First-principles data

Cu2FeAlO4 (P-3m1), (10-10) surface, 7.3 Å film / r2SCAN / magnetic moment per atom: 0.62 Bohr magnetons per atom
(100) U2Ir2In surface (P4/mbm), 7.6 Å film / PBEsol / magnetic moment per atom: 0.68 Bohr magnetons per atom
(110) Mn2CoSn surface (F-43m), 6.3 Å film / PBEsol (remark: doubtful: the cells may be in different spin or electronic states, so their differences needn't come from the stated change) / magnetic moment per atom: 1.90 Bohr magnetons per atom
(100) W2Co3Pt4 surface (C2/m), 12.1 Å film / HSE06 / magnetic moment per atom: 0.46 Bohr magnetons per atom
Mg6MnGa2, (10-10) film, about 14 Å thick (on the ordered crystal's own axes), with Al for the outermost Ga / PBEsol / magnetic moment per atom: 0.36 Bohr magnetons per atom
PdNi4 (C2/m) / PBEsol / magnetic moment per atom: 0.58 Bohr magnetons per atom
Co4NiCu2 (R3m), (11-20) surface, 4.9 Å film / r2SCAN / magnetic moment per atom: 1.22 Bohr magnetons per atom
Nb5Cr4Fe (P4/mmm), (110) surface, 4.3 Å film / HSE03 / magnetic moment per atom: 0.93 Bohr magnetons per atom
(11-20) CoRhF6 surface (R-3), 9.9 Å film / HISS / magnetic moment per atom: 0.50 Bohr magnetons per atom
TiTaO4 (P2/c), (010) surface, 11.3 Å film / HSE06 / magnetic moment per atom: 0.17 Bohr magnetons per atom
TiV2Se6 (C2/m), freestanding sheet, 2 layers / rVV10 / magnetic moment per atom: 0.23 Bohr magnetons per atom
(110) Cs2InCrI6 surface (Fm-3m), 8.3 Å film / PBEsol (remark: not the ground state) / magnetic moment per atom: 0.30 Bohr magnetons per atom
CoIrAl2O8 (Immm) / LDA+U / magnetic moment per atom: 0.07 Bohr magnetons per atom
plutonium antimonide (Fm-3m) / r2SCAN / magnetic moment per atom: 2.50 Bohr magnetons per atom; vs measured: net moment 0.335 μB/atom (by magnetisation measurements)
Ta2MnFe (Fm-3m) / r2SCAN+SOC / magnetic moment per atom: 0.26 Bohr magnetons per atom
L21 TiCo2Sn / LDA / magnetic moment per atom: 0.39 Bohr magnetons per atom; vs measured: saturation moment per atom 0.4925 μB (L2_1 Heusler, 5 K, SQUID magnetometry)
WVO4 (Pmn21) / HSE12s (remark: doubtful: the k-mesh, or the interpolation on it, may be too coarse) / magnetic moment per atom: 0.35 Bohr magnetons per atom
europium (P63/mmc) / PBEsol / magnetic moment per atom: 7.52 Bohr magnetons per atom
iron(II) pyrophosphate (C2/m) / HLE16 / magnetic moment per atom: 0.73 Bohr magnetons per atom
V2TiMoO8 (Immm) / LDA / magnetic moment per atom: 0.27 Bohr magnetons per atom
(010) Mn2Fe2Co surface (Fmmm), 3.9 Å film / r2SCAN / magnetic moment per atom: 3.12 Bohr magnetons per atom
K2CuO2, (110)-oriented film, about 11 Å thick (on the ordered crystal's own axes), with Hg for the outermost Cu / HSE06 / magnetic moment per atom: 0.10 Bohr magnetons per atom
FeZn (P4/mmm), (110) surface, 10.7 Å film / PBEsol / magnetic moment per atom: 1.12 Bohr magnetons per atom
NiTa2O6 (P42/mnm), (100) surface, 7.1 Å film / r2SCAN / magnetic moment per atom: 0.22 Bohr magnetons per atom
(110) HoNiBi surface (F-43m), 4.5 Å film / v2-sregTM / magnetic moment per atom: 1.31 Bohr magnetons per atom
USSe (Pnma) / mBEEF / magnetic moment per atom: 0.67 Bohr magnetons per atom; vs measured: saturation moment per atom 0.333 μB (PbCl2 type)
(100) HfFeNiSi2 surface (I-4m2), 5.5 Å film / HSE06 / magnetic moment per atom: 0.52 Bohr magnetons per atom
GdB2, (11-20) film, about 8 Å thick / HSE06 / magnetic moment per atom: 2.40 Bohr magnetons per atom
(110) Gd2AgZn surface (P4/mmm), 10.1 Å film / PBEsol / magnetic moment per atom: 3.65 Bohr magnetons per atom
TaCo3 (I4/mmm), (100) surface, 7.2 Å film / r2SCAN / magnetic moment per atom: 0.99 Bohr magnetons per atom
Co2PtNiCu4 (P3m1), (11-20) surface, 5.1 Å film / r2SCAN+rVV10 / magnetic moment per atom: 0.55 Bohr magnetons per atom
CoTi2Se4, (110)-oriented film, about 10 Å thick / r2SCAN / magnetic moment per atom: 0.21 Bohr magnetons per atom